DFT results

Q: What does r2SCAN give for cubic barium zirconate?
A: The volume is 14.9 Å3/atom.
As measured, BaZrO3 (Pm-3m) has a volume of 14.73 Å³/atom (diffraction).

Task: estimate the PBE+U result for the sodium calcium vanadium oxide NaCa3VO6 in R-3c.
Answer: volume 12.4 Å3/atom